First-principles data

GaBP2 (#115) was studied in DFT (PBEsol) (remark: doubtful: the gap is so narrow that the bands may be inverted), where its effective mass of electrons equals 0.25 mₑ.
B2 RuGa was studied in r2SCAN meta-GGA, where its bulk modulus equals 227 GPa.
InYAl2N4 (#82) was studied in DFT (PBEsol), where its min. optical phonon freq. at Γ (imag. as negative) equals 162.9 cm^-1, its direction-averaged optical dielectric constant equals 6.244, its average κ_L at 300 K equals 21.08 W/m-K, its basal-plane (⊥ c) lattice thermal conductivity at T = 300 K equals 21.65 W/m-K, its κ_L along the c axis at 300 K equals 19.93 W/m-K and its lattice thermal conductivity (κ_xx + κ_yy + κ_zz)/3 at 300 K with one isotope per element equals 21.12 W/m-K.
CoNi3Al4 (#229) was studied in DFT (PBEsol), where its DOS within ~0.4 eV of E_F equals 0.530 states/eV per atom, its near-E_F spin polarization equals -8.70 %, its largest single-site spin moment (m_max) equals 0.446 Bohr magnetons and its ΔE_mix vs. Pm-3m NiAl and Pm-3m CoAl equals 15.15 meV/atom.
ordered Mg0.5Zn0.5Te (#115) (under biaxial strain of -1.5% in the (001) plane) was studied in DFT (PBEsol), where its a-axis length equals 4.332 Å, its c-axis length equals 6.427 Å, its D_calc equals 4.749 g/cm³, its mean nearest-neighbour distance equals 2.667 Å, its shortest Mg–neighbor distance in the first coordination shell equals 2.760 Å and its maximum first-shell bond length around magnesium equals 2.760 Å.
Within AM05, B2 IrAl (Pm-3m) is found to have an atomic volume of 13.3 Å^3/atom.
NaYS2 (R-3m) was studied in DFT (PBEsol), where its a-axis length equals 3.934 Å, its c-axis length equals 19.75 Å, its D_calc equals 3.312 g/cm³, its mean nearest-neighbour distance equals 2.765 Å, its shortest Y–neighbor distance in the first coordination shell equals 2.722 Å and its maximum first-shell bond length around yttrium equals 2.722 Å. When it is measured, a = 3.96 Å (X-ray diffraction).
Within GLLB-SC, In2AlSb3 (#119) (lattice parameters set to Ga2AlSb3 values) is found to have a computed minimum direct band gap of 1.645 eV.
Within DFT-LDA, 3C-SiC (under biaxial strain of -1.2% in the (001) plane) is found to have a strain energy E_s of 4.157 meV/atom and an average in-plane stress (σ_xx + σ_yy)/2 (tensile > 0) of -5.579 GPa.
Pb2SSe (P3m1) was studied in MACE-MPA-0 (machine-learned potential), where its elastic stiffness c44 equals 17.58 GPa, its Poisson's ratio from the Hill-averaged bulk and shear moduli equals 0.284, its longitudinal sound speed in the polycrystalline material equals 2.613 km s⁻¹, its v_t (polycrystal) equals 1.435 km s⁻¹ and its Debye characteristic temperature from elastic data equals 154.1 K.
Within PET-OMAD-S (machine-learned potential), V2AlC MAX phase (#194) is found to have an enthalpy of formation of -0.58 eV per atom. Experiment gives it a formation enthalpy of -188 kJ/mol (give or take 0.037, at 298 K, from a reaction's equilibrium temperature).
2H-AlN (-2.25% biaxial (0001) strain at constant perpendicular cell length) was studied in DFT (PBEsol), where its direction-averaged hole mass m_h (harmonic mean) equals 0.791 mₑ, its strain energy E_s equals 18.28 meV/atom and its average in-plane stress (σ_xx + σ_yy)/2 (tensile > 0) equals -12.85 GPa.
Lu3PbC (#221) was studied in DFT (PBEsol), where its DOS within ~0.2 eV of E_F equals 0.420 states/eV per atom, its shear modulus (VRH average) equals 70.03 GPa, its modulus of elasticity (Hill average) equals 167.4 GPa, its elastic stiffness c11 equals 201.9 GPa, its elastic stiffness c12 equals 36.26 GPa and its elastic stiffness c44 equals 62.61 GPa.
Within WC, antifluorite K2Te is found to have an atomic volume of 44.6 Å^3/atom. Measurements on it find a volume of 45.15 Å³/atom (diffraction).
Within r2SCAN meta-GGA, Li3Sb (#225) (1.5 GPa) is found to have an atomic volume of 16.8 Å^3/atom. When Li3Sb (Fm-3m) at ambient pressure is measured, the volume is 17.75 Å³/atom (diffraction).
ordered TaGe0.5Si1.5 (#99) was studied in DFT (PBEsol), where its enthalpy of formation equals -0.44 eV per atom.
zinc-blende BP was studied in HSE03, where its computed bandgap energy equals 1.78 eV. Experimentally, it has a band gap of 2.0 eV (300 K).
Within DFT-LDA, wurtzite InSb (relaxed from Cmc2_1) (remark: doubtful: it includes the strain energy of another functional's geometry) is found to have an E − E_ZB of 13.83 meV/atom.
rutile MgF2 (#136) (under uniaxial strain of -1% in the [001] direction) was studied in DFT (PBE), where its effective mass of electrons equals 0.53 mₑ.
Within r2SCAN meta-GGA, ZrTaN2 (#187) is found to have a bulk modulus of 304 GPa.
ordered Ge0.25Si0.75 (#156) (+1.6% biaxial (0001) strain at constant perpendicular cell length) was studied in GFN1-xTB (tight binding), where its direction-averaged hole mass m_h (harmonic mean) equals 0.307 mₑ, its strain energy E_s equals 6.660 meV/atom and its average in-plane stress (σ_xx + σ_yy)/2 (tensile > 0) equals 2.822 GPa.
Within DFT (PBE), CaSn (#63) (remark: doubtful) is found to have a mean magnitude of the group velocity on the Fermi surface of 4.094 10⁵ m/s.
Within DFT (PBEsol), delafossite CuLaO2 (remark: doubtful) is found to have a κ_L along the c axis at 300 K of 16.40 W/m-K.
Within DFT (PBEsol), Al (#225) (2.5 GPa) is found to have a bulk modulus of 94 GPa. As measured, Al (Fm-3m) at ambient pressure has a bulk modulus of 70 GPa.
Within DFT (PBEsol), AlBNAs (#160) (under biaxial strain of -1% in the (0001) plane) is found to have an elastic stiffness c44 of 69.24 GPa, a strain energy E_s of 3.210 meV/atom, an average in-plane stress (σ_xx + σ_yy)/2 (tensile > 0) of -4.130 GPa, a Poisson's ratio from the Hill-averaged bulk and shear moduli of 0.237, a longitudinal sound speed in the polycrystalline material of 8.371 km s⁻¹ and a v_t (polycrystal) of 4.913 km s⁻¹.
Within PW91, 3C-GaP (2 GPa) is found to have an effective mass of electrons of 0.31 mₑ. Experiment gives GaP (F-43m) an electron mass of 0.25 m_e (n-type, cyclotron mass, B along [100], pulsed-field cyclotron resonance).
Within DFT-LDA, ZnSiN2 (#166) (under biaxial strain of -0.8% in the (0001) plane) is found to have a computed bandgap energy of 2.26 eV.
Within DFT (PBEsol), CsCl-type MgPd (#221) is found to have an enthalpy of formation of -0.69 eV per atom.
TaVN (#156) (lattice parameters set to TaNbN values) was studied in DFT (PBEsol), where its mean nearest-neighbour distance equals 2.107 Å and its V-site bond length averaged over the 3 nearest neighbours equals 2.066 Å.
Within DFT (PBEsol), Al3PAs2 (#156) is found to have an elastic stiffness c13 of 41.03 GPa, an elastic stiffness c33 of 148.6 GPa, an elastic stiffness c44 of 36.34 GPa, a Poisson's ratio from the Hill-averaged bulk and shear moduli of 0.272, a Vickers hardness (empirical model) of 6.231 GPa and a longitudinal sound speed in the polycrystalline material of 6.346 km s⁻¹.
HfTaVC2 (#160) was studied in r2SCAN meta-GGA, where its atomic volume equals 12.5 Å^3/atom.
Within DFT (PBEsol), BeHgS2 (#156) is found to have an enthalpy of formation of -0.49 eV per atom.